Crystal, Symmetry, System, Functional, Remark, Theoretical band gap [eV], measured
Rb2MgMnF6, "P4/mmm, #123", ε_biax = +1.5% in the (001) plane, HSE, not the ground state, 5.06, -
Ag2IrBr6, "Fm-3m, #225", -, TPSS, -, 0.00, -
carbon dioxide-III, "Cmce, #64", 4 GPa, DD-RSH-CAM, -, 11.92, -
CaS, P63/mmc, -, HSE, -, 3.88, CaS (Fm-3m): band gap 4.4 eV
PbGe2SSe2, "Imm2, #44", 6 GPa, r²SCAN, -, 0.00, -
Mg3Hg2STe4, "R3m, #160", uniaxial strain ε = +3% along [1-100], SOGGA11-X, -, 2.80, -
GaAl5P5Sb, P3m1, -, HSE, -, 0.52, -
Ti5Al2C3, R-3m, "+2% biaxial strain in the (11-20) plane, other dimensions held", HSE12, -, 0.00, -
Pb4HgSe2Te3, "I4mm, #107", -, HISS, -, 0.00, -
FeGe2F6, "P-1, #2", ε_biax = -3% in the (001) plane, HSE, -, 3.38, -
GaAlAs2, "P3m1, #156", lattice parameters set to InAlAs2 values, GGA-PBEsol, -, 0.15, -
Sc2SeTe2, "R-3m, #166", +2.4% biaxial (0001) strain at constant perpendicular cell length, sX-LDA, -, 0.84, -
LaCo2B2, I4/mmm, -, SCAN, -, 0.00, "band gap 0 eV (metallic, no gap)"
KZnCoH6, "P312, #149", -, r²SCAN, -, 1.99, -
Mg2Cd2S3Se, R3m, -, HSE, -, 2.73, -
InCuTiCl6, "P312, #149", +1.5% biaxial (0001) strain at constant perpendicular cell length, HSE, -, 1.48, -